According to r2SCAN, cubic Mg2Si (under biaxial strain of -2% in the (111) plane) has a volume per atom of 20.4 Å^3/atom. Experimentally, unstrained Mg2Si (Fm-3m) has a volume of 21.34 Å³/atom (diffraction).

At the r2SCAN level, K5RbOTe2 in I4mm shows a volume per atom of 34.5 Å^3/atom.

At the r2SCAN level, Y3SiC in Pm-3m shows a volume per atom of 22.0 Å^3/atom.

At the rev-vdW-DF2 level, SSe5Zr3 in P31m shows a volume per atom of 25.0 Å^3/atom.

According to PBEsol, zirconium titanium oxide (ZrTi2O6) in Cm (external pressure of 10 GPa) has a volume per atom of 10.8 Å^3/atom.

According to HSE06+D3(BJ), niobium sulfide (NbS2) in R-3m has a volume per atom of 18.4 Å^3/atom.

At the rVV10 level, SbPO2F6 in P-1 shows a volume per atom of 14.2 Å^3/atom.

At the EAM (force field) level, Ta6NiPt3 in Amm2 shows a volume per atom of 16.7 Å^3/atom.

At the HSE06 level, Li2AgSn intermetallic in F-43m shows a volume per atom of 17.6 Å^3/atom. Measurements on it find a volume of 17.58 Å³/atom (diffraction).

At the PET-OMat-S (machine-learned potential) level, Ca2Rh3Pd intermetallic in R-3m shows a volume per atom of 18.3 Å^3/atom.

According to LDA, calcium aluminum phosphide (CaAl2P2) in R-3m has a volume per atom of 20.5 Å^3/atom.

According to MS-B86bl, BaPbHfZrO6 in Cm has a volume per atom of 14.8 Å^3/atom.

At the rVV10 level, Pb2SeBr2 in R-3m shows a volume per atom of 33.3 Å^3/atom.

According to HSE06, Mg5CdS6 in C2/m has a volume per atom of 18.0 Å^3/atom.

According to optPBE-vdW, H4K4SSe2Te in Cm has a volume per atom of 26.9 Å^3/atom.

According to r2SCAN+rVV10, NbZrTa2N4 in Pmm2 has a volume per atom of 10.9 Å^3/atom.

At the r2SCAN level, InBiO4 in Cmmm (-0.75% biaxial strain in the (001) plane) shows a volume per atom of 13.2 Å^3/atom.

According to PET-MAD-S 1.6 (machine-learned potential), gold copper fluoride (AuCuF6) in R-3 has a volume per atom of 13.5 Å^3/atom.

At the MS0 level, BaWO3 in Pm-3m shows a volume per atom of 13.3 Å^3/atom.

At the PET-OMat-S+D3(BJ) (machine-learned potential) level, cesium bismuth sulfide (CsBiS2) in R3m shows a volume per atom of 30.0 Å^3/atom.

According to r2SCAN50+SOC, lithium copper chloride (Li3CuCl4) in R3m has a volume per atom of 20.1 Å^3/atom.

At the PET-MAD-S 1.6 (machine-learned potential) level, VCuAl2 intermetallic in P4/mmm shows a volume per atom of 13.3 Å^3/atom.

At the OFR2 level, MgNSSc in P4/mmm shows a volume per atom of 14.1 Å^3/atom.

At the HSEsol level, Cu2MnSeSnTe3 in Cm shows a volume per atom of 27.3 Å^3/atom.

At the r2SCAN+D3(BJ)+SOC level, ordered Si0.5Sn0.5 in P6_3mc (under biaxial strain of -0.5% in the (0001) plane) shows a volume per atom of 26.6 Å^3/atom.

At the r2SCAN+SOC level, GeInTe2 in R-3m (+1% strain applied along the [1-100] axis) shows a volume per atom of 28.5 Å^3/atom.

At the HSEsol+SOC level, barium calcium iridium germanide (BaCaIr2Ge6) in Amm2 shows a volume per atom of 19.8 Å^3/atom.

At the r2SCAN level, ordered Mg0.25Zn0.75O in I-42m shows a volume per atom of 11.8 Å^3/atom.

At the OFR2 level, InGaAl2Sb4 in P-42m shows a volume per atom of 30.1 Å^3/atom.

According to PBEsol, Zr3Mo in Imma has a volume per atom of 19.8 Å^3/atom.

According to PBEsol, ScNbIn in I4mm has a volume per atom of 20.2 Å^3/atom.

According to PET-OMat-S+D3(BJ) (machine-learned potential), ordered Mg0.5Zn0.5S in P3m1 (under biaxial strain of +1.2% in the (0001) plane) has a volume per atom of 21.2 Å^3/atom.